Calculated properties

With PBE+D3(BJ), we obtain for LiNO3 [R3m] a mean clamped-ion dielectric constant of 2.267, a directionally averaged long-wavelength refractive index of 1.506 and a birefringence (ne − no) of -0.248. Measurements on LiNO3 (R-3c) find a refractive index of 1.729 (powder, at 589 nm, in the basal plane, grain immersion in white light).
With GGA-PBE, we obtain for rhombohedral barium titanate (biaxially strained by +1.5% in the (0001) plane) a mean clamped-ion dielectric constant of 5.354, a directionally averaged long-wavelength refractive index of 2.314 and a birefringence (ne − no) of -0.177. Experimentally, unstrained BaTiO3 (P4mm) has an electronic permittivity of 5.76 (approximate, square of visible refractive index 2.4) and a size of the birefringence of 0.097 (single crystal, at 450 nm). Experimentally, unstrained BaTiO3 (perovskite) has a refractive index of 2.4 (single crystal, n0).
With GGA-PBEsol, we obtain for tetragonal AgNa2O2Tl [#107] (remark: doubtful) a mean clamped-ion dielectric constant of 7.219 and a directionally averaged long-wavelength refractive index of 2.687.
With PBE+D3, we obtain for trigonal BrCl3Zn2 [#156] a mean clamped-ion dielectric constant of 3.841.
Calculations on β-Si3N4 [P63/m] (+1.5% biaxial strain in the (0001) plane) with GGA-PBEsol yield a mean clamped-ion dielectric constant of 4.370. Measurements on unstrained Si3N4 (P63/m) find an electronic permittivity of 4.
With GGA-PBE, we obtain for Pb2ZnSSe2 [I-4m2] (remark: doubtful) a mean clamped-ion dielectric constant of 8.158 and a directionally averaged long-wavelength refractive index of 2.856.
With GGA-PBEsol, we obtain for cubic aluminum arsenide (AlAs) [#216] (same cell size and shape as AlP) a mean clamped-ion dielectric constant of 9.076, a directionally averaged long-wavelength refractive index of 3.013 and a birefringence (ne − no) of 0.000. In experiments on unstrained AlAs (F-43m), the electronic permittivity is 8.16 and the refractive index is 3.18 (near band-gap wavelength).
Calculations on trigonal C4Si3Sn [#156] with GGA-PBE yield a mean clamped-ion dielectric constant of 7.714.
With GGA-PBEsol, we obtain for vacancy-ordered double perovskite Rb2ZrCl6 [Fm-3m] a mean clamped-ion dielectric constant of 2.826, a directionally averaged long-wavelength refractive index of 1.681 and a birefringence (ne − no) of 0.000.
With GGA-PBEsol, we obtain for rhombohedral cadmium metagermanate (CdGeO3) [#167] (biaxially strained by +2% in the (0001) plane, cell otherwise fixed) (remark: doubtful) a mean clamped-ion dielectric constant of 5.638 and a directionally averaged long-wavelength refractive index of 2.374.
Calculations on orthorhombic CdSSeZn [#26] (uniaxial strain ∥ [010]: +2.4%) with GGA-PBEsol (remark: doubtful) yield a mean clamped-ion dielectric constant of 7.016 and a directionally averaged long-wavelength refractive index of 2.649.
Calculations on orthorhombic Cd3MgTe4 [#38] with GGA-PBE (remark: doubtful) yield a mean clamped-ion dielectric constant of 7.907 and a directionally averaged long-wavelength refractive index of 2.812.